[r2SCAN] WBe12 (I4/mmm), (110) surface: E_surf = 2.46 J/m^2
[r2SCAN] Ti₃SnO₈ (Cmmm): hole self-trapping energy = 0.20 eV, self-trapped hole (STH) level above Ev = 1.07 eV
[the study of adsorption in BEEF-vdW (on RPBE's structures)] (211) Ti₃Si₂ surface (P4/mbm): Bayesian error estimate σ for the adsorption energy of hydrogen (BEEF-vdW) = 0.07 eV, Bayesian error estimate σ for the adsorption energy of sulfur (BEEF-vdW) = 0.13 eV, σ_BEEF-vdW(ΔE_ads(H) − ΔE_ads(S)) = 0.12 eV
[PBEsol] MnGa₂ (P4/mmm): bulk elastic modulus = 118 GPa
[BEEF-vdW, on RPBE's structures] (100) TiN surface: BEEF-vdW hydrogen adsorption energy E_ads = 0.37 eV
[r2SCAN] Zn2Mn3O8 (C2/m): magnetic moment per atom = 0.00 μB per atom
[r2SCAN] (221) TaO surface (Pm3̄m): work function φ = 3.75 eV
[PBEsol] (013) Pr₂Co₂Al surface (Immm), NSP calculation: E_surf = 1.21 J/m^2
[r2SCAN] Y3In (Pm-3m): mass density = 5.46 g/cm3, formation energy with respect to competing phases = 31 meV atom⁻¹, E_coh = 4.03 eV/atom, DOS(EF) = 0.69 per eV per atom
[r2SCAN+rVV10] Pb₈Sn₇TaTe₁₆ (Cm): mass density = 7.45 g/cm3, formation energy with respect to competing phases = 87 meV atom⁻¹, E_coh = 3.35 eV/atom, DOS(EF) = 0.04 per eV per atom
[r2SCAN] PtSe₂ (R3̄m): V/N = 24.0 Å3/atom [observed: PtSe2 (P-3m1): volume 20.18 Å³/atom (diffraction)]
[r2SCAN with independent particles and HSE06's gap, at 589 nm] cubic spinel ZnIn₂O₄, gap: HSE06, wavelength: 589, thickness: 500: sub-direct-gap refractive index n(589 nm) = 2.02, refractive-index anisotropy Δn at 589 nm (when below the direct energy gap) = 0.000
[HSE06] BaZnPF (P4/nmm): formation energy per atom = -2.03 eV/atom
[r2SCAN] Fe7Ga3 (C2/m): formation energy per atom = -0.06 eV/atom
[HSEsol] Cu16InGa15Te16S16 (P1): calculated band gap = 1.66 eV
[HSE06] NaPaO₃ (Pm3̄m): calculated band gap = 4.67 eV
[r2SCAN+rVV10] (112̄) Cu₂MgSiTe₃S surface (Cm): E_surf = 0.54 J/m^2
[r2SCAN] L12 La3In (Pm-3m), (100) surface: E_surf = 0.80 J/m^2
[r2SCAN+rVV10] RaCa₂Pt (Cmcm): magnetic moment per atom = 0.00 μB per atom
[HSE06] rhombohedral BaTiO₃ (R3m): magnetic moment per atom = 0.00 μB per atom
[HSE06 with spin-orbit coupling where it matters, at 300 K] Ba₃CrO₆ (Cmc2₁), carriers: electrons: electron density-of-states effective mass (HSE06) = 13.26 m_0
[r2SCAN] Y2CoMnO6 (P21/c): formation energy per atom = -2.85 eV/atom
[r2SCAN] SrCeO3 (R-3): formation energy per atom = -3.40 eV/atom [observed: SrCeO3 (Pnma): formation enthalpy -1687 kJ/mol (298.15 K, solution calorimetry in HCl + KI)]
[r2SCAN] Zr₂CuAl (Fm3̄m): bulk elastic modulus = 118 GPa
[r2SCAN] Mg₂Rh₅ZnB₂ (P4/mbm): equilibrium crystal shape (ECS) elongation = 1.13, flatness of the crystal's equilibrium form = 1, Wulff area fraction of the main facet family = 35 %, weighted surface energy of the Wulff shape = 2.04 J/m^2, 5 nm particle formation energy = -0.427 eV/atom, Wadell sphericity of the Wulff polyhedron = 0.96
[r2SCAN+rVV10] CrAs (P6₃/mmc): mass density = 6.38 g/cm3, E_coh = 3.81 eV/atom, DOS(EF) = 0.316 per eV per atom [observed: CrAs (B31 (MnP type), Pnma): density 6.81 g/cm³]
[r2SCAN] SrCaU2O8 (R-3m): mass density = 7.66 g/cm3, formation energy with respect to competing phases = 1 meV atom⁻¹, E_coh = 6.59 eV/atom
[G₀W₀@r2SCAN] Lu₂TiO₅ (Cmcm), start: r²SCAN: lowest direct r2SCAN+G0W0 bandgap = 5.41 eV, difference between the direct and fundamental band gaps (G0W0 from r2SCAN) = 0.08 eV
[r2SCAN+rVV10] perovskite-type LuRh₃B: shear modulus G = 104 GPa, Young's modulus of elasticity = 268 GPa
[r2SCANh] Ga₂₄Al₇SbN₃₂ (P1): calculated band-gap energy (incl. SOC) = 1.57 eV, mass density = 5.61 g/cm3, formation energy with respect to competing phases = 64 meV atom⁻¹
[r2SCAN+rVV10] AgInSiSe4 (I-4), (100) surface: E_vac − E_VBM = 6.10 eV
[r2SCAN+rVV10] Cu2CdSiTe2S2 (C2), neutral S vacancy, S-rich: ΔEf = 2.72 eV